DFT results

1. monoclinic CuTe2Cl in P21/c: PBE computed least direct gap 0.83 eV
2. tetragonal Al3AsP2 in P42/mmc: HSE06 computed least direct gap 1.92 eV
3. triclinic Ga(SO4)F in P1: r2SCAN+rVV10 computed least direct gap 4.95 eV
4. CsC2N3 in C2: r2SCAN+rVV10 computed least direct gap 2.91 eV
5. trigonal SmErCl6 in P-3: HSE06 (remark: 4f levels left out) computed least direct gap 5.33 eV
6. monoclinic AgCl2 in P2/c: HSE06 computed least direct gap 1.28 eV, density 3.36 g/cm³
7. tetragonal LiScF4 in I41/a: HSE06 computed least direct gap 8.88 eV
8. hexagonal RbAgS in P63/mmc: HSE06 computed least direct gap 1.43 eV
9. orthorhombic CsAgZrTe3 in Cmcm: HSE06 computed least direct gap 0.25 eV
10. KTl3F6 in Fm-3m: HSE06 computed least direct gap 5.61 eV, density 6.24 g/cm³, energy above competing phases 38 meV/atom
11. cubic Ag2O: HSE06 computed least direct gap 1.11 eV, density 7.00 g/cm³, energy above competing phases -60 meV/atom; vs measured: band gap 1.2 eV, density 7.22 g/cm³ (cubic, 298 K)
12. monoclinic Cd3TeO6 in P21/c: HSE06 computed least direct gap 2.38 eV
13. MgCr3S4 in C2/c: r²SCAN computed least direct gap 0.27 eV
14. tetragonal K2BaSnTe4 in I-42m: HSE06 computed least direct gap 1.56 eV
15. hexagonal Sr(OH)F in P63mc: r2SCAN+rVV10 computed least direct gap 5.47 eV
16. tetragonal LiBaTaS4 in I-4: HSE06 computed least direct gap 3.10 eV
17. tetragonal OsIn2Ga in P42/mnm: PBE computed least direct gap 0.86 eV
18. rhombohedral NaRhS2 in R-3m: r2SCANh computed least direct gap 2.06 eV, density 4.50 g/cm³
19. hexagonal BaAl(BO3)F2 in P63/m: HSE06 computed least direct gap 8.52 eV; vs measured: BaAl(BO3)F2 (P-62c): optical gap 7.52 eV (UV absorption edge)
20. monoclinic Na3Fe6O10 in C2/c: r2SCAN+U computed least direct gap 2.17 eV
21. cubic Cs2Se in Fm-3m: HSE06 computed least direct gap 3.28 eV
22. rhombohedral KTiBr5 in R32: HSE06 computed least direct gap 2.88 eV
23. tetragonal NaTa2O4Cl3 in I4/mmm: HSE06 computed least direct gap 4.63 eV
24. rhombohedral Mn3O(CN2)2 in R3m: r²SCAN computed least direct gap 1.27 eV